Simulation summary

With HSE03, we obtain for trigonal Hf1 Mn4 Ti1 in P-3m1 a computed band gap of 0.00 eV.

Calculations on Zr5BSn3 in P63/mcm with r2SCAN yield a computed band gap of 0.00 eV.

With HSE06+D3(BJ), we obtain for trigonal S5 Te3 Ti4 in P3m1 a computed band gap of 0.00 eV.

Calculations on tetragonal In1 Ni2 Pd1 in P4/mmm with r2SCAN-L yield a computed band gap of 0.00 eV.

With evGW@r2SCAN, we obtain for monoclinic Ag3 C6 Cs1 K2 in C2/m (constrained to the RbK2Ag3C6 lattice) a computed band gap of 4.78 eV.

Calculations on triclinic Mg1 Se2 Zn1 in P1 with GW (G₀W₀@r2SCAN) yield a computed band gap of 3.29 eV.

With HSE06, we obtain for rhombohedral As2 Ga4 N1 P1 in R3m a computed band gap of 0.00 eV.

Calculations on Ti3Ru in Immm with MN15-L yield a computed band gap of 0.00 eV.

Calculations on tetragonal Bi2 O1 Se1 Sr5 in P4/mmm with SG4 yield a computed band gap of 0.75 eV.

Calculations on tetragonal Al1 As1 Hf2 Ni2 in I-42d (+2% axial strain in the [001] direction) with evGW@r2SCAN yield a computed band gap of 1.06 eV.

With revTPSS, we obtain for rhombohedral F6 Sb1 Tl1 in R-3 a computed band gap of 4.47 eV.

Calculations on hexagonal Ba1 Co2 Ge1 in P6_3/mmc with HISS yield a computed band gap of 0.00 eV.

Calculations on Cu2Al4AsPSe4 in C222 with LDA yield a computed band gap of 0.76 eV.

With HSE06, we obtain for monoclinic Ag2 Cd3 Y2 in C2/m (constrained to the Y2Ag2Al3 lattice) a computed band gap of 0.00 eV.

Calculations on cubic Pt1 Sn1 Y1 in F-43m with HSE06 yield a computed band gap of 0.00 eV.

Calculations on hexagonal Ni3 Sn1 in P6_3/mmc (+3% axial strain in the [11-20] direction) with OFR2 yield a computed band gap of 0.00 eV. Experimentally, unstrained Ni3 Sn1 (P63/mmc) has a band gap of 0 eV (metallic, no gap).

With PBEsol, we obtain for orthorhombic Ge2 O8 Si1 Sn1 in Cmmm a computed band gap of 1.76 eV.

Calculations on orthorhombic F2 Te1 Zr1 in Pmmn (constrained to the ThTeF2 lattice) with HSE06 yield a computed band gap of 0.76 eV.

With HSE06, we obtain for Chevrel-phase Mo3S4 (external pressure of 9 GPa) a computed band gap of 0.00 eV. Experiment gives Mo3S4 (Mo6PbS8 type, R-3) at ambient pressure a band gap of 0 eV (a metal, no gap).

Calculations on orthorhombic Br4 Fr3 K1 in Cmmm with rSCAN yield a computed band gap of 4.29 eV.

With LDA, we obtain for orthorhombic As1 Cd4 I1 Se2 in Fmm2 (remark: doubtful: the gap is so narrow that the bands may be crossed or inverted) a computed band gap of 0.13 eV.

With LDA, we obtain for orthorhombic Cd1 Hg3 S4 in Pmm2 a computed band gap of 0.00 eV.

With HSE06, we obtain for orthorhombic Al5 Nb1 Ti6 in Cmmm (+1.6% equibiaxial strain in (010)) a computed band gap of 0.00 eV.

With HSE06, we obtain for hexagonal C4 Si1 Tl4 in P6_3mc a computed band gap of 0.00 eV.

With HSE06, we obtain for monoclinic Ag1 Co8 Ni1 Pt2 in P2/m (+1% axial strain in the [010] direction) a computed band gap of 0.00 eV.

With mBEEF, we obtain for tetragonal Al3 Ga1 La2 Pt4 in P-4m2 a computed band gap of 0.00 eV.

Calculations on Rb2FeF5 in P4/mmm with PBEsol (remark: doubtful: two programs disagree under PBEsol) yield a computed band gap of 1.26 eV.

Calculations on trigonal Cl6 Cr1 Mg1 Rb1 in P312 with M08-HX yield a computed band gap of 7.02 eV.

Calculations on tetragonal As3 Be4 Na1 in P4/mmm with sX-LDA yield a computed band gap of 0.48 eV.

Calculations on monoclinic digallium triselenide (-2% axial strain in the [001] direction) with HSE06 yield a computed band gap of 2.12 eV. Measurements on unstrained Ga2Se3 (β, Cc) find a band gap of 1.98 eV (300 K, electrical).

Calculations on orthorhombic As2 Ni4 P2 Pd1 Rh3 in Pmm2 with r2SCAN yield a computed band gap of 0.00 eV.

With r2SCAN+rVV10, we obtain for orthorhombic Ba3 O9 Ti2 Zr1 in Amm2 (external pressure of 3 GPa) a computed band gap of 2.52 eV.